Computed values

[DFT-r2SCAN] Li3BN2 [No. 12]: high-frequency dielectric constant = 3.63
[HSEsol] CsRbSn2I6 [Imm2]: theoretical bandgap energy = 1.09 eV; vs lab value: Cs0.5Rb0.5SnI3 (alloy, Pnma): band gap = 1.5 eV (film, photoluminescence peak)